intermetallic Ca2Au [Cmce], +1% [100] uniaxial strain; HISS; V/N: 35.0 Å³ per atom
TaNbVSi6 (tantalum niobium vanadium silicide) [P2]; r²SCAN; V/N: 13.9 Å³ per atom
Mo2W4C3Si3 [P3m1]; PET-MAD-S 1.6 (machine-learned potential); V/N: 12.5 Å³ per atom
intermetallic VRu2Hg [Fm-3m], 10 GPa; HISS+SOC; V/N: 14.0 Å³ per atom
ordered Ga0.75Al0.25Sb0.25P0.75 [Pm]; r²SCAN; V/N: 22.3 Å³ per atom
intermetallic La2NiZn [Amm2], +3% (001) biaxial strain; PET-OMat-S (machine-learned potential); V/N: 26.0 Å³ per atom
Zr2InN [P63/mmc], +0.75% uniaxial strain along [0001]; BEEF-vdW; V/N: 17.8 Å³ per atom
MgAl2GeN4 [I-42m]; PET-OMAD-S (machine-learned potential); V/N: 11.1 Å³ per atom
BeTe (beryllium telluride) [P4_2/mnm], 4 GPa; PET-OMat-S (machine-learned potential); V/N: 22.3 Å³ per atom
intermetallic V3W [Fm-3m]; PET-OMat-S (machine-learned potential); V/N: 14.1 Å³ per atom
CuBiW2O8 (copper bismuth tungsten oxide) [P1], +1% (001) biaxial strain; GGA-PBEsol; V/N: 13.4 Å³ per atom; vs experimental value: unstrained CuBiW2O8 (P1): volume = 13.12 Å³/atom (diffraction)
ordered Hg0.375Zn0.625S0.625Se0.375 [P3m1], +1.2% (0001) biaxial strain; HSE; V/N: 23.7 Å³ per atom
Ta2Pb2CGe3 [Pmm2]; HSE; V/N: 24.6 Å³ per atom
intermetallic NbW4Mo [C2/m], +1.5% [010] uniaxial strain; GGA-PBEsol; V/N: 16.0 Å³ per atom
intermetallic Hf2Pt3 [I4/mmm]; PET-OMat-S (machine-learned potential); V/N: 17.9 Å³ per atom
vacancy-ordered double perovskite TiCs2Br6; PET-OMat-S (machine-learned potential); V/N: 37.8 Å³ per atom
CoAs [Pnma]; HSE; V/N: 12.8 Å³ per atom; vs experimental value: volume = 13.52 Å³/atom (diffraction)
intermetallic Ta4W [R-3m], -3% [11-20] uniaxial strain; r²SCAN; V/N: 17.4 Å³ per atom
TiNiSi2 (titanium nickel silicide) [P4/nmm]; r²SCAN; V/N: 13.2 Å³ per atom
SnMg4Se2Te3 [R3m], -2% (0001) biaxial strain; HISS+SOC; V/N: 24.4 Å³ per atom
ordered Ba0.5Ca0.5 [Fd-3m]; PET-OMat-S (machine-learned potential); V/N: 51.0 Å³ per atom
Al2In4N3P3 [C222]; r²SCAN; V/N: 18.2 Å³ per atom
intermetallic Mg2CdSc6In3 [C2/m], +2.4% (100) biaxial strain; r2SCAN-L; V/N: 22.7 Å³ per atom
LiBrF2 [P6_3/mmc]; GGA-PBEsol; V/N: 15.1 Å³ per atom
FrK2F3 (francium potassium fluoride) [P-3m1], +1.2% [0001] uniaxial strain; PET-MAD-S 1.6 (machine-learned potential); V/N: 22.5 Å³ per atom
W2Mo [Cmcm]; HISS; V/N: 15.6 Å³ per atom
intermetallic TiCu4Al [Cmmm]; r²SCAN; V/N: 12.7 Å³ per atom
Y2BiO2 [I4/mmm]; SevenNet-l3i5 (machine-learned potential); V/N: 20.7 Å³ per atom
intermetallic Y2PdGa [Amm2]; vdW-DF; V/N: 24.1 Å³ per atom
In3Ga2P2Sb3 [R3m], +1% uniaxial strain along [0001]; DFT-LDA; V/N: 28.0 Å³ per atom
CaMgGe (calcium magnesium germanide) [F-43m]; GGA-PBEsol; V/N: 25.2 Å³ per atom
CuAl2Se3I [Cm], at 2 GPa; GGA-PBEsol; V/N: 23.6 Å³ per atom